{"formula": "mercury zinc telluride (Hg2ZnTe3)", "sg": "C2, no. 5", "case": "+1% strain applied along the [001] axis", "xc": "PBE0@PBE", "calculated smallest direct gap [eV]": 1.766}
{"formula": "PtSi", "sg": "Fm-3m", "xc": "DFT-PBE", "density of states within about 0.2 eV of the Fermi level [states/eV per atom]": 0.431, "mean Fermi velocity [10⁵ m/s]": 9.244, "shear modulus (Hill average) [GPa]": 26.47, "Young's modulus (Hill average) [GPa]": 75.39, "energy relative to the Pnma structure [meV/atom]": 340.2}
{"formula": "K2TaNbO6", "sg": "P4/mmm", "case": "+3% shear strain between [110] and [001]", "xc": "PET-OMat-S (machine-learned potential)", "energy relative to the unstrained cell [meV/atom]": 3.401, "shear stress [GPa]": 2.761}
{"formula": "KSrNb2O6", "sg": "P4/mmm", "xc": "MACE-MPA-0 (machine-learned potential)", "lowest optical phonon at the zone centre (negative if imaginary) [cm⁻¹]": 68.53}
{"formula": "Sn2GeSeTe2", "sg": "P3m1, no. 156", "case": "+3% shear deformation between [1-100] and [0001]", "xc": "MACE-MPA-0 (machine-learned potential)", "energy relative to the unstrained cell [meV/atom]": 1.209, "shear stress [GPa]": 0.442}
{"formula": "scandium zinc indium oxide (ScZnInO4)", "sg": "R3m, no. 160", "xc": "DFT-PBE", "volume [Å³/atom]": 13.2}
{"formula": "Mo-Ni compound MoNi2", "sg": "I4/mmm, no. 139", "xc": "PET-OMat-S (machine-learned potential)", "remark": "without LO-TO splitting", "top optical phonon [cm-1]": 244}
{"formula": "In2GeSiO7", "sg": "Cm, no. 8", "case": "(010)-plane biaxial strain: +1%", "xc": "DFT-PBEsol", "energy relative to the unstrained cell [meV/atom]": 1.333, "mean in-plane stress, positive in tension [GPa]": 1.740}
{"formula": "Ir-Co-Al compound Ir2CoAl", "sg": "P3m1, no. 156", "xc": "PET-OMat-S (machine-learned potential)", "energy of formation [eV/atom]": -0.19}
{"formula": "ordered Zn0.875Hg0.125Se0.75Te0.25", "sg": "Amm2, no. 38", "xc": "PBE+D3", "remark": "doubtful: the cell isn't fully relaxed", "hole mass (harmonic mean over directions) [m_e]": 0.173}
{"formula": "copper oxide (CuO)", "sg": "Fm-3m, no. 225", "case": "under 16 GPa", "xc": "DFT-PBEsol", "volume [Å³/atom]": 8.5, "expt.": "CuO (C2/c) at ambient pressure: volume = 9.85 Å³/atom (diffraction)"}
{"formula": "zirconium tin selenide (ZrSnSe4)", "sg": "P-4m2, no. 115", "xc": "DFT-PBE", "lattice constant a [Å]": 4.638, "lattice constant c [Å]": 7.208, "density [g/cm³]": 5.632, "mean distance to the nearest neighbour [Å]": 2.686, "shortest distance from Sn to its first shell of neighbours [Å]": 2.736, "longest distance from Sn to its first shell of neighbours [Å]": 2.736}
{"formula": "ordered PtS0.5Se1.5", "sg": "P3m1, no. 156", "xc": "DFT (LDA)", "density of states within about 0.4 eV of the Fermi level [states/eV per atom]": 0.237}
{"formula": "GeSi6C7", "sg": "R3m, no. 160", "xc": "PET-OMat-S (machine-learned potential)", "volume [Å³/atom]": 10.7}
{"formula": "ordered W0.5Mo0.5S2", "sg": "R3m, no. 160", "xc": "GFN1-xTB (tight binding)", "remark": "doubtful: it relaxed to a cell whose proportions differ from the given one's by over 8%", "volume [Å³/atom]": 17.2}
{"formula": "ordered W0.5Mo0.5O3", "sg": "P4mm, no. 99", "case": "(001)-plane biaxial strain: -0.5%", "xc": "PET-MAD-S 1.6 (machine-learned potential)", "remark": "without LO-TO splitting", "top optical phonon [cm-1]": 1007}
{"formula": "ordered Mg0.25Zn0.5Hg0.25Se", "sg": "Pmm2, no. 25", "case": "+1% equibiaxial strain in (001), other strain components zero", "xc": "MACE-MPA-0 (machine-learned potential)", "lowest optical phonon at the zone centre (negative if imaginary) [cm⁻¹]": 31.25}
{"formula": "magnesium zinc oxide (MgZn2O3)", "sg": "Cm, no. 8", "case": "Cm ordering, 39% unlike pairs", "xc": "SevenNet-l3i5+D3(BJ) (machine-learned potential)", "energy of formation [eV/atom]": -1.87}
{"formula": "ordered In0.5Al0.5P0.5Sb0.5", "sg": "P3m1, no. 156", "case": "(11-20)-plane biaxial strain: -2%", "xc": "DFT-PBE", "density of states within about 0.2 eV of the Fermi level [states/eV per atom]": 0.082, "energy relative to the unstrained cell [meV/atom]": 6.871, "mean in-plane stress, positive in tension [GPa]": -1.991}
{"formula": "GeSi6C", "sg": "Pm", "case": "+2.4% uniaxial strain along [010]", "xc": "GFN1-xTB (tight binding)", "volume [Å³/atom]": 19.4}
{"formula": "SbI3", "case": "2D sheet, -0.8% in-plane biaxial strain", "xc": "DFT-PBEsol", "lowest optical phonon at the zone centre (negative if imaginary) [cm⁻¹]": 28.73}
{"formula": "hafnium tin oxide (HfSnO4)", "sg": "R-3m, no. 166", "xc": "DFT-PBEsol", "volume [Å³/atom]": 10.8}
{"formula": "scandium niobium oxide (ScNbO4)", "sg": "Cmmm, no. 65", "case": "(010)-plane biaxial strain: +1.2%", "xc": "MACE-MPA-0 (machine-learned potential)", "energy relative to the unstrained cell [meV/atom]": 5.428, "mean in-plane stress, positive in tension [GPa]": 5.749}
{"formula": "Sb2SeTe2", "case": "2D sheet, +0.5% in-plane biaxial strain", "xc": "DFT-PBEsol", "energy relative to the unstrained cell [meV/atom]": 0.391, "mean in-plane stress, positive in tension [N/m]": 0.422}
{"formula": "strontium zinc tungsten oxide (Sr2ZnWO6)", "sg": "P21/c, no. 14", "case": "(001)-plane biaxial strain: -0.75%", "xc": "PET-OMat-S (machine-learned potential)", "volume [Å³/atom]": 13.0, "expt.": "unstrained Sr2ZnWO6 (P21/c): volume = 12.52 Å³/atom (diffraction)"}
{"formula": "KSbO3", "sg": "Fd-3m, no. 227", "xc": "DFT-HSE06", "calculated band gap [eV]": 3.08}
{"formula": "Nb2CN", "sg": "P-3m1", "case": "P-3m1 order with 25% unlike pairs", "xc": "DFT-PBE", "density of states within about 0.4 eV of the Fermi level [states/eV per atom]": 0.400}
{"formula": "SnGe7Pb4", "sg": "Cm", "xc": "DFT-r2SCAN", "density of states within about 0.4 eV of the Fermi level [states/eV per atom]": 0.186}
{"formula": "HfWO4", "sg": "P4/mmm", "case": "-0.75% uniaxial strain along [001]", "xc": "MACE-MPA-0 (machine-learned potential)", "energy relative to the unstrained cell [meV/atom]": 0.930, "uniaxial stress, positive in tension [GPa]": -3.685}
{"formula": "BaPbZr2O6", "sg": "Cm", "xc": "DFT-r2SCAN", "calculated smallest direct gap [eV]": 4.320}
{"formula": "ordered Cd0.6Hg0.4Te", "sg": "R3m, no. 160", "case": "(100)-plane biaxial strain: -2%", "xc": "MACE-MPA-0 (machine-learned potential)", "volume [Å³/atom]": 36.0}
{"formula": "CuAu-ordered Ga2PAs", "sg": "P-4m2", "case": "on the lattice of Al2PAs", "xc": "SevenNet-0 (machine-learned potential)", "elastic constant C44 [GPa]": 35.00, "Poisson's ratio (Hill average)": 0.311, "longitudinal speed of sound in a polycrystal [km/s]": 4.843, "transverse speed of sound in a polycrystal [km/s]": 2.538, "elastic Debye temperature [K]": 301.1}